According to SevenNet-0 (machine-learned potential), HfZr2Ti3NiAl2 (Amm2) has a volume per atom of 18.3 Å³ per atom.
At the PBEsol level, HfWN2O2 (Pc) shows a volume per atom of 10.8 Å³ per atom.
According to PET-MAD-S 1.6 (machine-learned potential), Pt1 S1 Te1 (P3m1) (remark: doubtful: it relaxed to a cell whose proportions differ from the given one's by over 8%) has a volume per atom of 22.6 Å³ per atom.
According to rVV10, 2H-MoTe2 (P6_3/mmc) has a volume per atom of 26.6 Å³ per atom. In the lab, it shows a volume of 24.96 Å³/atom (diffraction).
According to WC, BaSrTe2O6 (Pm) has a volume per atom of 17.2 Å³ per atom.
At the PET-OMAD-S (machine-learned potential) level, CdIn (P4/nmm) shows a volume per atom of 23.3 Å³ per atom.
At the LDA level, the Fe-Ni compound FeNi (Pm-3m) shows a volume per atom of 10.6 Å³ per atom. Experiment gives FeNi (P4/mmm) a volume of 11.49 Å³/atom (diffraction).
At the rigid-ion Morse (force field) level, the strontium zirconium titanium oxide Sr2ZrTiO6 (P4/mmm) shows a volume per atom of 13.2 Å³ per atom.
According to PBE, zinc-blende ZnS has a volume per atom of 20.2 Å³ per atom. When it is measured, the volume is 19.09 Å³/atom (diffraction).
At the PBE level, cubic diamond (C) shows a volume per atom of 5.7 Å³ per atom. In experiments on it, the volume is 5.67 Å³/atom (323 K, diffraction).
At the GFN1-xTB (tight binding) level, Al3BAs4 (P3m1) shows a volume per atom of 19.5 Å³ per atom.
At the PBEsol level, the scandium magnesium aluminum oxide ScMgAlO4 (Imma) shows a volume per atom of 10.8 Å³ per atom.
At the rev-vdW-DF2 level, the tungsten molybdenum oxide WMo3O12 (Amm2) shows a volume per atom of 12.7 Å³ per atom.
According to EAM (force field), the Au-Ag compound AuAg (R-3m) has a volume per atom of 16.8 Å³ per atom.
According to PET-OMAD-S (machine-learned potential), the beryllium cadmium mercury telluride Be2Cd2HgTe5 (R3m) has a volume per atom of 29.3 Å³ per atom.
At the PBEsol level, C1 K1 La1 O6 Si1 (Pmn2_1) shows a volume per atom of 14.7 Å³ per atom.